Task: estimate the DFT-PBEsol result for hexagonal ordered Si0.5Sn0.5 [P63mc, no. 186].
Answer: unit-cell parameter a 4.225 Å, c-axis length 6.962 Å, density 4.530 g/cm3, mean distance to the closest neighbouring atom 2.592 Å, shortest Si–neighbor distance in the first coordination shell 2.592 Å and longest Si–X distance (X = first-shell neighbor) 2.605 Å

Q: What does DFT-r2SCAN give for rhombohedral ordered Cd0.2Zn0.8Se0.8Te0.2 [R3m, no. 160] (biaxially strained by +0.8% in the (11-20) plane)?
A: The unit-cell parameter a is 4.132 Å, the c-axis length is 51.53 Å, the density is 5.382 g/cm3, the mean distance to the closest neighbouring atom is 2.507 Å, the shortest Te–neighbor distance in the first coordination shell is 2.643 Å and the longest Te–X distance (X = first-shell neighbor) is 2.746 Å.

Q: What does DFT-r2SCAN give for zinc-blende GaN [F-43m]?
A: The unit-cell parameter a is 4.498 Å, the density is 6.112 g/cm3, the mean distance to the closest neighbouring atom is 1.948 Å, the shortest Ga–neighbor distance in the first coordination shell is 1.948 Å and the longest Ga–X distance (X = first-shell neighbor) is 1.948 Å.
As measured, it has a = 4.49 Å (zincblende) and a density of 6.095 g/cm³ (zincblende).

Task: estimate the r2SCAN+D3(BJ) result for rhombohedral Hf3S2SeTe3 [R3, no. 146] (biaxially strained by -2% in the (0001) plane).
Answer: unit-cell parameter a 6.482 Å, c-axis length 19.50 Å, density 7.452 g/cm3, mean distance to the closest neighbouring atom 2.650 Å, shortest Hf–neighbor distance in the first coordination shell 2.524 Å and longest Hf–X distance (X = first-shell neighbor) 2.877 Å

Q: What does DFT-r2SCAN give for LaAgTe [P4/nmm]?
A: The unit-cell parameter a is 4.461 Å, the c-axis length is 8.963 Å, the density is 6.971 g/cm3, the mean distance to the closest neighbouring atom is 3.215 Å, the shortest La–neighbor distance in the first coordination shell is 3.245 Å and the longest La–X distance (X = first-shell neighbor) is 3.345 Å.

Task: estimate the DFT-r2SCAN result for θ-aluminum(III) oxide [C2/m, no. 12] (uniaxially strained by +2.4% along [100]).
Answer: unit-cell parameter a 12.08 Å, unit cell dimension b 2.892 Å, c-axis length 5.580 Å, density 3.582 g/cm3, mean distance to the closest neighbouring atom 1.786 Å and shortest Al–neighbor distance in the first coordination shell 1.753 Å
Measurements on Al2O3 (C2/m) find a = 11.795, b = 2.91, c = 5.621 Å (powder, diffraction structure refinement, on the paper's own axes). Measurements on unstrained Al2O3 (θ, C2/m) find a density of 3600 kg/m³, or 3.6 g/cm³ (approximate value).

Q: What does DFT-r2SCAN give for monoclinic ordered Rb0.25K0.5Na0.25Br [P2/m, no. 10] (biaxially strained by -1.5% in the (001) plane)?
A: The unit-cell parameter a is 7.885 Å, the unit cell dimension b is 4.559 Å, the c-axis length is 8.152 Å, the density is 3.030 g/cm3, the mean distance to the closest neighbouring atom is 3.199 Å and the shortest Br–neighbor distance in the first coordination shell is 3.128 Å.

Task: estimate the DFT-r2SCAN result for monoclinic PbHg5Se2Te4 [Cm, no. 8] (under 2 GPa).
Answer: unit-cell parameter a 14.46 Å, unit cell dimension b 4.550 Å, c-axis length 13.10 Å, density 7.827 g/cm3, mean distance to the closest neighbouring atom 2.721 Å and average distance from the Pb site to its 4 nearest neighbors 2.991 Å

Task: estimate the DFT-r2SCAN result for monoclinic AgInZrSe3 (silver indium zirconium selenide) [P21/m, no. 11].
Answer: unit-cell parameter a 8.601 Å, unit cell dimension b 3.943 Å, c-axis length 9.498 Å, density 5.949 g/cm3, mean distance to the closest neighbouring atom 2.745 Å and β (conventional cell) 107.3 degrees

Task: estimate the DFT-r2SCAN result for hexagonal elemental rhodium (Rh) [P63/mmc, no. 194].
Answer: unit-cell parameter a 2.688 Å, c-axis length 8.783 Å, density 12.44 g/cm3, mean distance to the closest neighbouring atom 2.688 Å, shortest Rh–neighbor distance in the first coordination shell 2.688 Å and longest Rh–X distance (X = first-shell neighbor) 2.689 Å
Experimentally, Rh (Fm-3m) has a density of 12.41 g/cm³ (at STP).

Task: estimate the DFT-r2SCAN result for tetragonal YV2Ge2 (yttrium vanadium germanide) [I4/mmm, no. 139].
Answer: unit-cell parameter a 3.875 Å, c-axis length 11.52 Å, density 6.449 g/cm3 and mean distance to the closest neighbouring atom 2.620 Å

Task: estimate the DFT-r2SCAN result for rhombohedral PdPtF6 (palladium platinum fluoride) [R-3, no. 148] (remark: doubtful: two programs disagree under PBEsol).
Answer: unit-cell parameter a 5.034 Å
Experimentally, it has a = 5.038, c = 14.316 Å (single crystal, X-ray diffraction).